Simulation summary

Compound	Symmetry	Case	Method	Volume [Å³/atom]	measured
Si<sub>2</sub>GeSn	#160	+2.4% axial strain in the [1-100] direction	r²SCAN	24.6	-
BaCaMg<sub>4</sub>P<sub>4</sub>	#10	ε<sub>biax</sub> = +1% in the (100) plane	MACE-MPA-0 (machine-learned potential)	23.6	-
MgCdSn2O6	Pmn21	-0.75% biaxial strain in the (001) plane	GGA-PBEsol	11.5	-
Mg<sub>2</sub>TlGa	#216	-	r²SCAN	22.6	-
PdAuSn<sub>4</sub>Sb<sub>4</sub>	#21	-	MACE-MPA-0 (machine-learned potential)	26.2	-
CoAg<sub>2</sub>Cu	#25	external pressure of 6 GPa	DFT-LDA	13.2	-
In<sub>2</sub>GaAl<sub>3</sub>As<sub>6</sub>	#8	-	MACE-MPA-0 (machine-learned potential)	25.3	-
Ga<sub>2</sub>AlPAs<sub>2</sub>	#8	ε<sub>biax</sub> = +2% in the (001) plane	GFN1-xTB (tight binding)	23.2	-
orthorhombic zinc germanium nitride	-	ε<sub>biax</sub> = -0.5% in the (001) plane	PET-MAD-S 1.6 (machine-learned potential)	11.3	unstrained ZnGeN2 (Pna21): volume 11.40 Å³/atom (diffraction)
WS<sub>3</sub> (tungsten trisulphide)	#74	ε<sub>biax</sub> = +1% in the (010) plane	PET-OMat-S (machine-learned potential)	20.4	-
Li<sub>2</sub>Zn<sub>2</sub>PAs	#160	ε<sub>biax</sub> = +2.4% in the (0001) plane	CHGNet 0.3.0 (machine-learned potential)	17.2	-
RbAlPBr	Cc	-	revPBE	35.8	-
GeSiO<sub>4</sub>	#216	external pressure of 5 GPa	GGA-PBE	18.5	-
Ni<sub>3</sub>Sn<sub>4</sub>	#12	ε<sub>biax</sub> = -0.8% in the (010) plane	GGA-PBE	18.6	unstrained Ni3Sn4 (C2/m): volume 17.86 Å³/atom (diffraction)
NbAlMo	P3m1	-	r²SCAN	16.4	-
TiTaSiGe	#47	-	PET-OMat-S (machine-learned potential)	16.0	-